| Compound | Symmetry | Method | V/N [Å^3/atom] | measured |
|---|---|---|---|---|
| Co2 Ir1 Mn3 Si6 | C2/m | DFT-PBEsol | 10.9 | - |
| Co1 Ga1 Ru1 Ta1 | F-43m | DFT-r2SCAN | 13.9 | - |
| Ir1 Pb4 | P4/nbm | DFT-PBEsol | 25.7 | - |
| Mo6PtGa | Pm-3 | BEEF-vdW | 15.6 | - |
| Pb3 S1 Sn2 Te4 | Imm2 | DFT-r2SCAN | 32.6 | - |
| Al2 O5 Si1 | Cmcm | DFT-HSE06 | 9.2 | Al2 O5 Si1 (P-1): volume 9.19 Å³/atom (diffraction) |
| F1 H1 Zr2 | P-4m2 | DFT-r2SCAN | 14.5 | - |
| Ag1 Se1 Te1 Y1 | P2/m | DFT-HSE06 | 27.0 | - |
| hexagonal HfB₂ | - | PET-OMat-S (machine-learned potential) | 10.0 | volume 9.90 Å³/atom (diffraction) |
| Nb3V2Tl | Cmmm | HISS+SOC | 17.0 | - |
| In2Al2NAs3 | Pmm2 | DFT-PBEsol | 21.5 | - |
| CoCuAl3 | R3m | EAM (force field) | 14.6 | - |
| Cd1 Mg1 Te6 Zn4 | Cm | DFT-PBEsol | 29.8 | - |
| Co1 Ta2 | I4/mcm | EAM (force field) | 15.7 | volume 15.49 Å³/atom (diffraction) |
| K1 O4 Se1 | P-1 | MACE-MPA-0 (machine-learned potential) | 18.4 | - |
| Cr3 Nb4 | P6/mmm | DFT-r2SCAN | 15.4 | - |